{"compound": "Li7TaO6", "space_group": "R3", "system": "+1.5% shear strain between [11-20] and [1-100]", "method": "HSE06 hybrid DFT", "calculated minimum direct band gap [eV]": 6.366, "reciprocal of the direction-averaged inverse hole effective mass [m_e]": 1.147, "strain energy [meV/atom]": 0.365, "shearing stress [GPa]": 0.849}
{"compound": "MgCd5Se2Te4", "space_group": "P3m1", "method": "DFT-LDA", "calculated band-gap energy [eV]": 0.31}
{"compound": "YZrNO2", "space_group": "I212121", "system": "pressure: 8 GPa", "method": "vdW-DF-cx", "calculated band-gap energy [eV]": 2.24}
{"compound": "CrPt4", "space_group": "P-1", "method": "DFT (PBEsol)", "formation enthalpy [eV/atom]": -0.15}
{"compound": "ordered Hf0.25Ti0.75O2", "space_group": "Cm", "system": "biaxial ε_∥ = +2%, (100) plane", "method": "DFT (PBEsol)", "volume [Å3/atom]": 12.2}
{"compound": "Co5Ni3Cu2", "space_group": "Amm2", "method": "EAM (force field)", "softest optical mode frequency at q = 0 (negative if unstable) [1/cm]": 74.94}
{"compound": "Co6Sn5Al", "space_group": "Cmmm", "system": "nonmagnetic calculation", "method": "r2SCAN meta-GGA", "length of lattice vector a [Å]": 4.229, "b-axis lattice constant [Å]": 12.99, "c lattice constant [Å]": 6.265, "density [g/cm3]": 9.400, "mean nearest-neighbour (NN) spacing [Å]": 2.584}
{"compound": "Pb3SnSeTe2S", "space_group": "C2", "method": "r2SCAN50", "remark": "doubtful: the cells may differ in a second way, such as a distortion that only some of them made, so their differences needn't come from the stated change", "calculated band-gap energy [eV]": 2.36}
{"compound": "SbGaO3", "space_group": "Pm-3m", "method": "LDA (VWN)", "remark": "doubtful", "reciprocal of the direction-averaged inverse hole effective mass [m_e]": 1.326}
{"compound": "Zr3Ru", "space_group": "Pm-3n", "method": "PET-MAD-S 1.6 (machine-learned potential)", "softest optical mode frequency at q = 0 (negative if unstable) [1/cm]": 80.17}
{"compound": "NaBaAgHfS4", "space_group": "P-42c", "method": "SCAN", "remark": "doubtful: it includes the strain energy of another functional's geometry", "E − E(I-4 ordering) [meV/atom]": 6.122}
{"compound": "1T-HfSe2", "system": "uniaxial strain ∥ [0001]: -1.5%", "method": "vdW-DF2", "reciprocal of the direction-averaged inverse hole effective mass [m_e]": 0.567, "strain energy [meV/atom]": 0.663, "uniaxial stress σ (positive in tension) [GPa]": -0.472}
{"compound": "BaCu2SnGe", "space_group": "I4mm", "system": "biaxial ε_∥ = +1.2%, (001) plane", "method": "optB88-vdW", "calculated band-gap energy [eV]": 0.00}
{"compound": "wurtz-stannite Cu2CdSiS4", "experiment": "volume 19.24 Å³/atom (diffraction)", "method": "HSE06 hybrid DFT", "volume [Å3/atom]": 19.5}
{"compound": "N", "space_group": "P42/mnm", "experiment": "N2 (Pa-3): optical gap 8.5 eV (film, 6 K, VUV absorption)", "method": "rev-vdW-DF2", "calculated band-gap energy [eV]": 6.61}
{"compound": "Ba2C3", "space_group": "Pnnm", "method": "PBEsol+D3", "formation enthalpy [eV/atom]": 0.03}